GFN1-xTB (tight binding) gives InGaP2 [#156] (at 0.5 GPa) a cell volume per atom of 24 A^3/atom.
vdW-DF-cx gives AgI3 [#166] (remark: doubtful: it relaxed to a cell whose proportions differ from the given one's by over 8%) a cell volume per atom of 37 A^3/atom.
DFT (PBEsol) predicts that SrCaZn [#129] has a cell volume per atom of 33 A^3/atom.
DFT-LDA gives tantala [#65] (at 3 GPa) a cell volume per atom of 13 A^3/atom. Experiment gives Ta2O5 (Pmmm) at ambient pressure a volume of 12.73 Å³/atom (diffraction).
r2SCAN meta-GGA gives Zr2ReRh [#123] a cell volume per atom of 18 A^3/atom.
HSE06 hybrid DFT gives ZrIrCoAl [F-43m] (+2.4% biaxial strain in the (001) plane) a cell volume per atom of 16 A^3/atom.
DFT-LDA predicts that HfSTe [#164] has a cell volume per atom of 24 A^3/atom.
r2SCAN meta-GGA predicts that YScO3 [R3c] has a cell volume per atom of 13 A^3/atom.
DFT-LDA gives BaGa3Al4 [#123] a cell volume per atom of 20 A^3/atom.
WC predicts that MgTa2Zr [#99] has a cell volume per atom of 19 A^3/atom.
HSE06 hybrid DFT gives MgLaCu2P2 [#164] a cell volume per atom of 18 A^3/atom.
mBEEF gives Sr2CdSb2 [Cmc21] a cell volume per atom of 34 A^3/atom.
DFT (PBEsol) predicts that CeCoSi3 [#42] has a cell volume per atom of 16 A^3/atom.
DFT (PBEsol) gives Mo6GeSi2 [#189] a cell volume per atom of 15 A^3/atom.
DFT (PBEsol) gives MgSbSe2I [#12] (+1.6% uniaxial strain along [100]) a cell volume per atom of 27 A^3/atom.
mBEEF predicts that Mg3Y2Zr [#123] has a cell volume per atom of 25 A^3/atom.
r2SCAN meta-GGA gives Ta2AlC [R-3m] a cell volume per atom of 15 A^3/atom.
optB88-vdW predicts that CaZn2P2 [#164] (+4.5% uniaxial strain along [11-20]) has a cell volume per atom of 20 A^3/atom. Measurements on unstrained CaZn2P2 (P-3m1) find a volume of 19.31 Å³/atom (diffraction).
DFT (PBEsol) gives Y3CuAl3Sn2 [#189] a cell volume per atom of 21 A^3/atom.
HISS predicts that tetragonal BTO [#99] has a cell volume per atom of 13 A^3/atom. As measured, it has a volume of 12.86 Å³/atom (diffraction).
r2SCAN+D3(BJ) predicts that NaLiCuPS4 [I-4] (+1.6% biaxial strain in the (001) plane) has a cell volume per atom of 19 A^3/atom.
HSE06 hybrid DFT gives Mo2NbSi2 [#127] a cell volume per atom of 15 A^3/atom.
r2SCAN meta-GGA predicts that MgHfAg4 [#65] (at 6 GPa) has a cell volume per atom of 17 A^3/atom.
r2SCAN meta-GGA gives Ta8Ir [#139] a cell volume per atom of 17 A^3/atom.